When Ca₃Ta₂O₈ (space group No. 88) is calculated with DFT (r2SCAN), the hole effective mass in the ab plane is 14 m0 and the hole mass parallel to the c-axis is 15 m0. When beta-lithium aluminum hydride is calculated with r²SCAN+rVV10, the hole effective mass in the ab plane is 2.0 m0 and the hole mass parallel to the c-axis is 8.6 m0. When Sr₄ZrN₄ (space group No. 2) is calculated with DFT (r2SCAN), the hole eff. mass (11° from [110]) is 1.7 m0, the hole eff. mass (9° from [11̄0]) is 2.0 m0 and the effective hole mass along a direction tilted 7° from the c axis is 3.7 m0. When ε-indium monoselenide is calculated with r²SCAN+rVV10, the hole effective mass in the ab plane is 1.6 m0 and the hole mass parallel to the c-axis is 0.11 m0. Experiment gives InSe (gamma-rhombohedral, R3m) a hole mass of 0.17 m_e (along c, quoted measured value from earlier work). Experiment gives InSe (hexagonal) a hole mass of 0.5 m_e (in the basal plane). When BaAl2Br8 (space group P2/c) is calculated with r²SCAN+rVV10, the hole mass 6° off the ab-plane normal is 1.8 m0, the m_h* along b is 2.8 m0 and the m_h* (6° from a) is 15 m0. We ran r²SCAN+rVV10 on ScGaBr4 (space group C2/m) and found that its effective hole mass along a direction tilted 8° from the c axis is 0.30 m0, its m_h* along b is 0.84 m0 and its valence-band hole effective mass at an angle of 8° to the reciprocal axis a* is 1.9 m0. We ran DFT (r2SCAN) on HgS2O7 (space group P21/c) and found that its hole mass 2° off the ab-plane normal is 2.9 m0, its m_h* along b is 6.7 m0 and its m_h* (2° from a) is 6.8 m0. We ran r²SCAN+rVV10 on C₁₃H₁₄N₂O₄S₂ (space group No. 4) and found that its m_h* along b is 1.5 m0. We ran r²SCAN+rVV10 on Sr₂ZnAs₂ (space group No. 72) and found that its m_h* along b is 0.37 m0, its hole mass parallel to the c-axis is 0.88 m0 and its hole mass along the a-axis is 1.1 m0. When ZnIn₄P₄S (space group No. 160) is calculated with r²SCAN+rVV10, the hole effective mass in the ab plane is 0.47 m0 and the hole mass parallel to the c-axis is 21 m0. When CsRbInCl₃ (space group No. 12) is calculated with r²SCAN+rVV10, the m_h* along b is 1.6 m0 and the hole mass parallel to the c-axis is 1.8 m0. We ran r²SCAN+rVV10 on KLi₂AsBr₆ (space group No. 148) and found that its hole effective mass in the ab plane is 2.3 m0. When BiMgO₂F (space group No. 99) is calculated with DFT (r2SCAN), the hole effective mass in the ab plane is 1.3 m0 and the hole mass parallel to the c-axis is 6.1 m0. When PbCdCl₄ (space group No. 12) is calculated with r²SCAN+rVV10, the effective hole mass along a direction tilted 6° from the c axis is 1.0 m0, the valence-band hole effective mass at an angle of 6° to the reciprocal axis a* is 3.6 m0 and the m_h* along b is 4.0 m0. When Na₂YNpTe₄ (space group No. 10) is calculated with r²SCAN+rVV10, the m_h* (8° from a) is 0.53 m0, the m_h* along b is 1.6 m0 and the hole mass 8° off the ab-plane normal is 3.9 m0. When K₃VF₆ (space group No. 12) is calculated with r²SCAN+U, the m_h* along b is 43 m0 and the m_h* (13° from a) is 50 m0. When CsPuCl₆ (space group No. 163) is calculated with r²SCAN+rVV10, the hole effective mass in the ab plane is 22 m0 and the hole mass parallel to the c-axis is 7.4 m0. We ran r²SCAN+U on FeCrV₄O₁₂ (space group No. 5) and found that its hole mass 9° off the ab-plane normal is 5.3 m0, its m_h* (9° from a) is 19 m0 and its m_h* along b is 23 m0. When La₂NiGaSe₅ (space group No. 36) is calculated with DFT (r2SCAN), the hole mass along the a-axis is 0.74 m0, the hole mass parallel to the c-axis is 2.3 m0 and the m_h* along b is 2.9 m0. When Ca3GeSi2O9 (space group P-1) is calculated with DFT (r2SCAN), the hole mass 8° off the ab-plane normal is 4.9 m0, the effective hole mass along a direction 3 degrees from the crystallographic b axis is 11 m0 and the m_h* (8° from a) is 12 m0. When C₁₂H₁₃CuN₃O₈ (space group No. 2) is calculated with r²SCAN+rVV10, the effective hole mass along a direction 7 degrees from the crystallographic b axis is 34 m0. When BaU₂S₅ (space group No. 14) is calculated with DFT (r2SCAN), the hole mass along the a-axis is 5.7 m0, the m_h* along b is 11 m0 and the hole mass parallel to the c-axis is 38 m0. We ran r²SCAN+rVV10 on K₄NdAc₃S₈ (space group No. 166) and found that its hole effective mass in the ab plane is 1.8 m0 and its hole mass parallel to the c-axis is 4.1 m0. When Na2NbF7 (space group C2/c) is calculated with DFT (r2SCAN), the m_h* along b is 10 m0 and the effective hole mass along a direction tilted 3° from the c axis is 32 m0.